| compound | symmetry | theory | calculated band gap [eV] | measured |
|---|---|---|---|---|
| Na2GeO2Te | Cmc21 | r2SCAN | 2.83 | - |
| TaI3Br | P-1 | HSE06 | 1.61 | - |
| Zn2PN3 | Cmc21 | HSE06 | 4.17 | band gap = 4.2 eV (powder, N K-edge X-ray emission and absorption spectroscopy) |
| CdI2-type silicon(IV) sulfide | - | HSE06 | 2.18 | - |